{"formula": "Zn4O3S", "sg": "I-42m", "case": "-1.6% uniaxial strain along [110]", "xc": "optB88-vdW", "hole effective mass mh* harmonically averaged over directions [m_e]": 0.452}
{"formula": "trigonal Al3 Ga5 S1 Se7", "sg": "P3m1", "case": "at p = 0.5 GPa", "xc": "HSE06+D3", "mean atomic volume [Å³/atom]": 24.2}
{"formula": "rhombohedral As3 H4 Mn1 N1 S6", "sg": "R3", "case": "(0001) plane strained biaxially by +0.75%", "xc": "HSE06", "mean atomic volume [Å³/atom]": 19.0, "observed": "unstrained As3 H4 Mn1 N1 S6 (R3): volume = 17.63 Å³/atom (93 K, diffraction)"}
{"formula": "tetragonal Ag3 Cu4", "sg": "I4/mmm", "case": "(001) plane strained biaxially by -2%", "xc": "PET-OMat-S (machine-learned potential)", "strain energy [meV/atom]": 1.545, "mean in-plane normal stress in the tension-positive convention [GPa]": -0.865}
{"formula": "tetragonal cerium disulfide", "sg": "P4/nmm", "xc": "r2SCAN", "ΔHf [eV/atom]": -1.99, "observed": "CeS2 (phase not stated): formation enthalpy = -146.3 kcal/mol (298 K)"}
{"formula": "orthorhombic C3H20N4S10", "sg": "Fmm2", "xc": "r2SCAN+D3(BJ)", "remark": "doubtful", "hole effective mass mh* harmonically averaged over directions [m_e]": 4.372}
{"formula": "cubic Ga2 Rh1", "sg": "Fm-3m", "xc": "LDA", "elastic modulus C44 [GPa]": 27.86, "Poisson's ratio from the Hill-averaged bulk and shear moduli": 0.421, "vL (polycrystal) [km s⁻¹]": 4.522, "S-wave velocity of the polycrystalline material [km s⁻¹]": 1.666, "Debye temperature from elastic wave velocities [K]": 222.1}
{"formula": "monoclinic La4 Sb1 Sc1 Se2", "sg": "P2/m", "xc": "LDA", "computed Eg [eV]": 0.00}
{"formula": "V3Se2Te4", "sg": "P-6m2", "xc": "r2SCAN+rVV10", "mean atomic volume [Å³/atom]": 24.8}
{"formula": "monoclinic Cu1 Li1 P1 Rb1", "sg": "P2_1/m", "xc": "r2SCAN", "electron effective mass m* [m_e]": 0.33}
{"formula": "orthorhombic Cu1 In2 Ni2 Pd1", "sg": "Cmmm", "xc": "PBEsol", "density of states N(E) averaged over approximately EF ± 0.2 eV [states/eV per atom]": 0.695}
{"formula": "monoclinic Co1 Fe3 Mn2", "sg": "C2/m", "xc": "PBEsol", "remark": "doubtful", "mean atomic volume [Å³/atom]": 10.4}
{"formula": "cubic Li1 Rh1 Sn1 Zr1", "sg": "F-43m", "xc": "MACE-MPA-0 (machine-learned potential)", "incompressibility [GPa]": 138}
{"formula": "cubic Hf1 O1 Ti3", "sg": "Pm-3m", "xc": "PBEsol", "density of states N(E) averaged over approximately EF ± 0.2 eV [states/eV per atom]": 0.781, "VRH shear modulus G [GPa]": 80.65, "Young's modulus (Voigt–Reuss–Hill average) [GPa]": 206.4, "elastic modulus C11 [GPa]": 235.2, "elastic modulus C12 [GPa]": 116.5, "elastic modulus C44 [GPa]": 99.05}
{"formula": "tetragonal Mg4 O5 V1", "sg": "I4/m", "case": "parallel spin alignment", "xc": "PBEsol+SOC", "largest single-site spin moment (m_max) [μ_B]": 2.540, "maximum on-site orbital magnetic moment (absolute value) [μ_B]": 0.031}
{"formula": "rhombohedral Ni1 Pt2 Ti3", "sg": "R3m", "xc": "r2SCAN+rVV10", "mean atomic volume [Å³/atom]": 17.6}